First-principles data

[r²SCAN] Ce1 O1 P1 Zn1 [No. 166]: mass density = 5.84 g/cm3, energy relative to competing phases = -73 meV per atom, atomization energy per atom = 4.96 eV/atom
[r²SCAN] monoclinic LaPt2Ge2 [No. 14]: bulk modulus K = 136 GPa
[HSE06] lutetium hafnate pyrochlore: calculated bandgap energy = 4.20 eV
[r²SCAN] Cr1 Sb2 Zr5(100) slab [No. 140] (remark: on (100), next to Zr): NH3 dissociation barrier relative to the adsorbed molecule at the r2SCAN level = 0.41 eV, energy of dissociatively adsorbed NH3 with adjacent fragments, using the r²SCAN functional = -3.01 eV, r²SCAN transition state energy for dissociative chemisorption of NH3 = -0.599 eV
[HSEsol] Hg7 S16 Sr8 Zn1 [No. 2]: calculated Eg (with SOC) = 3.16 eV, mass density = 4.69 g/cm3, energy relative to competing phases = 87 meV per atom
[r²SCAN] Nb1 Si4 V1 [No. 3]: net spin moment = 0.00 μB per atom
[r²SCAN] Mg5HfPt6 [Cmmm]: mass density = 12.74 g/cm3, energy relative to competing phases = 1 meV per atom, atomization energy per atom = 5.05 eV/atom, DOS at the Fermi level = 0.23 per eV per atom
[r²SCAN] Ba1 Bi2 Mg2 [No. 164]: volume per atom = 34.2 Å^3/atom; vs observed: volume = 33.63 Å³/atom (diffraction)
[r²SCAN] B16 Pt15 Ru1 [No. 8]: mass density = 14.36 g/cm3, energy relative to competing phases = 51 meV per atom, atomization energy per atom = 6.13 eV/atom, DOS at the Fermi level = 0.35 per eV per atom
[r²SCAN] N3 Ti1 Y2 [No. 164]: bulk modulus K = 201 GPa
[r²SCAN] O4 Ru1 Sr1(001) slab [No. 88]: E_vac − E_VBM = 5.36 eV
[PBEsol] Cr1 N12 Ta11(10-11) slab [No. 155]: surface energy per unit area = 3.19 J/m^2
[r²SCAN] Hf1 Ir1 Ti1(211) slab [No. 74]: surface energy per unit area = 2.33 J/m^2
[r²SCAN+rVV10] Cd2Si2SbP3 [C2], (30-1) surface: surface energy per unit area = 0.81 J/m^2
[r²SCAN] Co1 Ga1 Nd1 [No. 62], no spin: volume per atom = 18.6 Å^3/atom
[RPBE] Pt12 Sn3 Ta1(114) slab [No. 123]: E_ads(C) from RPBE = 2.51 eV, E_ads(O) from RPBE = -0.32 eV, ΔE_C* − ΔE_O* (RPBE) = 2.828 eV